Calculated properties

As measured, SmRh2 (Fd-3m) has a = 7.54 Å (diffraction). When C15 SmRh2 is calculated with RPBE, the unit-cell parameter a is 7.670 Å. In experiments on ZnIn2Te4 (I-4), a = 6.122, c = 12.24 Å (defect chalcopyrite, 298 K). We ran revTPSS on defect chalcopyrite zinc indium telluride and found that its unit-cell parameter a is 6.175 Å and its unit-cell parameter c is 12.404 Å. In the lab, Pd2HfIn (Fm-3m) shows a = 6.534 Å (polycrystal, powder X-ray diffraction). When Heusler Pd2HfIn is calculated with PBE0, the unit-cell parameter a is 6.552 Å. As measured, Cs2TlAgBr6 (Fm-3m) has a = 11.08 Å. When Cs2TlAgBr6 (Fm-3m) is calculated with DFT (PBE), the unit-cell parameter a is 11.300 Å. In experiments on CdGeP2 (I-42d), a = 5.741, c = 10.775 Å (chalcopyrite, 298 K). When chalcopyrite cadmium germanium diphosphide (No. 122) is calculated with hybrid DFT (HSE06), the unit-cell parameter a is 5.761 Å and the unit-cell parameter c is 10.843 Å. As measured, HfB2O5 (P21/c) has a = 4.384, b = 6.905, c = 8.973 Å (X-ray diffraction, on the paper's own axes). We ran B3LYP on HfB2O5 (No. 14) and found that its unit-cell parameter a is 4.423 Å, its unit cell dimension b is 6.941 Å, its unit-cell parameter c is 9.025 Å and its angle between the a and c axes is 90.60 degrees. Experiment gives Tl2SeO4 (Pnma) a = 7.939, b = 6.084, c = 10.965 Å (diffraction, on the paper's own axes). When β-K2SO4-type thallous selenate is calculated with vdW-DF2, the unit-cell parameter a is 8.176 Å, the unit cell dimension b is 6.410 Å and the unit-cell parameter c is 11.090 Å. We ran DFT (PBE) on BST 50/50 (No. 225) and found that its unit-cell parameter a is 7.957 Å. Experiment gives CuSe (P63/mmc) a = 3.939, c = 17.25 Å (α, klockmannite, sub-cell, X-ray diffraction). We ran rev-vdW-DF2 on hexagonal cupric selenide and found that its unit-cell parameter a is 4.012 Å and its unit-cell parameter c is 17.401 Å. In experiments on ZrCoSb (F-43m), a = 6.068 Å (MgAgAs type (half-Heusler)). We ran DFT (r2SCAN) on half-Heusler ZrCoSb (No. 216) and found that its unit-cell parameter a is 6.065 Å. Experiment gives La3CuGeSe7 (P63) a = 10.62 Å (hexagonal). When La3CuGeSe7 (P63) is calculated with hybrid DFT (HSE06), the unit-cell parameter a is 10.772 Å and the unit-cell parameter c is 6.162 Å. In the lab, FeSb2O4 (P42/mbc) shows a = 8.609, c = 5.917 Å (tetragonal). We ran BLYP on schafarzikite (FeSb2O4) and found that its unit-cell parameter a is 8.917 Å and its unit-cell parameter c is 6.075 Å.